gallium monosulfide, free-standing 2D crystal | DFT-PBEsol | ionization energy: 6.32 eV
WMoSe2STe, sheet | MACE-MPA-0 (machine-learned potential) | mixing energy relative to isostructural WMoS₃Te and WMoSe₃Te sheets: 10.17 meV/atom
NiAs-type magnesium telluride [P6₃/mmc], (101̄0) surface, t_film = 7.3 Å | AM05 | surface energy γ: 0.47 J/m²
tetragonal Mg₄CdO₅ [I4/m] | DFT-PBE | lattice parameter along the a axis: 6.926 angstrom | c lattice constant: 4.388 angstrom
orthorhombic ScTaFe [Fmmm], (110) surface, t_film = 6.8 Å | DFT-PBE (remark: doubtful) | average DOS within approximately ±0.2 eV of the Fermi level: 1.325 states/eV per atom
Nb2C [Pnma], (100) surface, 16.3 Å film | PET-MAD-S 1.6 (machine-learned potential) | surface energy γ: 3.20 J/m²
Ag4Mg2Ge2Te7S [P1] | PET-MAD-S 1.6+D3(BJ) (machine-learned potential) | atomic volume: 29.9 Å³ per atom
rhombohedral InGa₂Al₂P₅ [R3m], (112̄0) surface, t_film = 5.9 Å | vdW-DF2 | ionization energy: 5.59 eV
trigonal InGa₂As₂Sb [P3m1], (112̄0) surface, t_film = 4.2 Å | DFT (LDA) | conduction band minimum below the vacuum level: 3.86 eV
Rh [Fm-3m], Cu substituting for Rh, 1 in 27 | DFT-PBEsol | average DOS within approximately ±0.4 eV of the Fermi level: 1.391 states/eV per atom
monoclinic CuAu [C2/m] | PBE+D3(BJ) | average DOS within approximately ±0.2 eV of the Fermi level: 0.306 states/eV per atom
HfZrMn4 [P63mc] | DFT-PBE (remark: doubtful: it includes the strain energy of another functional's geometry) | formation energy per atom: -0.23 eV per atom
Pb2SSe [P4/nmm] | PET-OMat-S (machine-learned potential) | formation energy per atom: -0.55 eV per atom
orthorhombic SnSeS [Imma], (110) surface, t_film = 8.0 Å | PET-OMAD-S (machine-learned potential) | surface energy γ: 0.32 J/m²
cinnabar (HgS) [P3221], As substituting for S, 1 in 12 | SCAN | theoretical maximum gap around the Fermi energy: 0.731 eV | theoretical electronic gap between occupied and empty levels: 0.591 eV [measured: undoped HgS (P3221): band gap = 2.0 eV]
trigonal Sn₃SiGe₈ [P31m] | DFT-r2SCAN | atomic volume: 25.5 Å³ per atom
germanium-IV | GFN1-xTB (tight binding) | atomic volume: 22.6 Å³ per atom [measured: Ge (Fd-3m): volume = 22.63 Å³/atom (298 K, diffraction)]
cubic WAl₁₂ [Im3̄], neutral Va_Al, 26-atom host supercell | DFT-PBEsol | mean radial shift ⟨Δr⟩ of the defect's first neighbours (negative if inward): -0.027 angstrom | largest displacement magnitude among host-lattice atoms: 0.240 angstrom
AlInO3 [R3c], neutral Al vacancy, 40-atom cell, from the pure elements | DFT-PBE | defect formation enthalpy ΔHf: 11.70 eV
monoclinic In₂AlGaP₄ [Pm] | DFT-PBEsol | Γ-point frequency of the computational cell's topmost phonon branch: 426.5 cm-1 | alloy formation enthalpy from the Pmn21 parent compounds InAlP₂ and InGaP₂: 0.962 meV/atom
Co₄Pd₃, (100) slab, t_film ≈ 10 Å, surface ∥ parent {211}_cubic, outermost Pd → Pt | DFT-PBEsol | work function φ: 5.28 eV
trigonal HgZnS₂ [P3m1], (112̄0) surface, t_film = 5.9 Å | HSE06@PBE | conduction band minimum below the vacuum level: 3.86 eV
tetragonal ThRu₂Ge₂ [I4/mmm], neutral Va_Th, 25-site supercell, all Δμ = 0 relative to the elemental phases | DFT-PBEsol | defect formation enthalpy ΔHf: 5.03 eV
CdCl2-type CdBr2 [R-3m], neutral Cd vacancy, 36-atom cell, Br-rich | PBE+D3(BJ) | defect formation enthalpy ΔHf: 1.39 eV